Simulation summary

- ordered MoS0.5Se1.5 (space group P3m1): PBE0 theoretical band gap 1.86 eV
- Co2Ni3Si10 (space group I4/mmm): r²SCAN+rVV10 theoretical band gap 0.00 eV
- Cs2NaYCl6 (space group Fm-3m): HSE06@PBE theoretical band gap 6.69 eV
- TaMo3S8 (space group Pmm2), uniaxially strained by -1.6% along [001]: PBE+D3(BJ) theoretical band gap 0.00 eV
- ordered Ta1.5Nb0.5O5 (space group Pm): HSE06@PBE theoretical band gap 4.01 eV
- lead dibromide (PbBr2) (space group P42/mnm), (001) in-plane biaxial strain of +1%: r²SCAN theoretical band gap 2.77 eV [lab value: unstrained PbBr2 (Pnma): band gap = 4.23 eV (from exciton spectrum)]
- wurtzite BeO (space group P63mc), -0.8% uniaxial strain along [0001]: GW (G0W0@LDA) theoretical band gap 10.73 eV [lab value: unstrained BeO (wurtzite, P63mc): band gap = 10.6 eV]
- tin(IV) selenide (SnSe2) (space group Ibam), uniaxially strained by +1.5% along [100]: PBE+D3(BJ) theoretical band gap 1.01 eV [lab value: unstrained SnSe2 (phase not stated): band gap = 1.0 eV (single crystal, indirect)]
- hafnium orthosilicate (HfSiO4) (space group F222): WC theoretical band gap 4.92 eV [lab value: HfSiO4 (amorphous): band gap = 6.0 eV]
- GeSi3C4 (space group P3m1): PBEsol+SOC theoretical band gap 1.83 eV
- HfTiNb2N4 (space group Pmm2): GGA-PBEsol theoretical band gap 0.00 eV
- α-quartz SiO2 (space group P3121), -3% biaxial strain in the (0001) plane: HSE theoretical band gap 7.85 eV [lab value: unstrained SiO2 (quartz, P3121): band gap = 9.0 eV (approximate)]
- HfZr2O6 (space group Immm): MS2 theoretical band gap 3.76 eV
- BaPbSn2O6 (space group P4/mmm), +0.8% biaxial strain in the (001) plane: r²SCAN theoretical band gap 1.18 eV
- hcp technetium, uniaxially strained by +2.4% along [1-100]: WC+SOC theoretical band gap 0.00 eV [lab value: unstrained Tc (hcp, P63/mmc): band gap = 0 eV (a metal, no gap)]
- europium(II) oxide (EuO) (space group Fm-3m), uniaxially strained by +1% along [111]: PBE+U (remark: doubtful: the result may owe much to the strain of another method's geometry) theoretical band gap 0.00 eV [lab value: unstrained EuO (rocksalt, Fm-3m): band gap = 1.1 eV]
- SrHg2Si2 (space group Imm2), (001) in-plane biaxial strain of +1.2%: GGA-PBE theoretical band gap 0.00 eV
- GeSi2O6 (space group C222), uniaxially strained by +2% along [100]: HSE06+D3(BJ) theoretical band gap 6.16 eV
- ordered Nb0.5Ta0.5P (space group P-6m2): r²SCAN theoretical band gap 0.00 eV
- ordered Ta0.5Nb0.5Ru (space group P4/mmm), (001) in-plane biaxial strain of +0.75%: GGA-PBEsol theoretical band gap 0.00 eV
- LaNi3B2 (space group P6/mmm): LDA theoretical band gap 0.00 eV
- zinc-blende gallium(III) nitride, uniaxially strained by +1.6% along [001]: HSE theoretical band gap 2.72 eV [lab value: unstrained GaN (zincblende, F-43m): band gap = 3.3 eV (direct)]
- Ba3ZrTi2O9 (space group P4/mmm), sheared by +1.5% between the [100] and [001] axes: GGA-PBEsol theoretical band gap 1.81 eV
- In4Se3S (space group P3m1), +1.2% biaxial strain in the (0001) plane: PBE0@PBE theoretical band gap 1.32 eV
- AlBNP (space group P-6m2): PBE0 theoretical band gap 1.91 eV
- ZnGe2SnO5 (space group P3m1): HSE03 theoretical band gap 0.00 eV
- Ca3ZnO4 (space group R-3m): r²SCAN theoretical band gap 3.80 eV
- WSSe (space group P3m1): r²SCAN+rVV10 theoretical band gap 0.61 eV [lab value: WSSe (P3m1): optical gap = 1.9 eV (film, 1 layer, 0 K, photoluminescence)]
- BiNbBr8 (space group C2/m): LDA theoretical band gap 0.39 eV
- ordered Ga0.8Al0.2P (space group R3m), sheared by +2.25% between the [11-20] and [1-100] axes: GGA-PBEsol theoretical band gap 1.29 eV
- LaY (space group P-6m2), external pressure of 4 GPa: RPBE theoretical band gap 0.00 eV [lab value: LaY (phase not stated) at ambient pressure: band gap = 0 eV (a metal, no gap)]
- C16 Zr2Ni (space group I4/mcm), -4.5% uniaxial strain along [100]: LDA theoretical band gap 0.00 eV [lab value: unstrained Zr2Ni (I4/mcm): band gap = 0 eV (a metal, no gap)]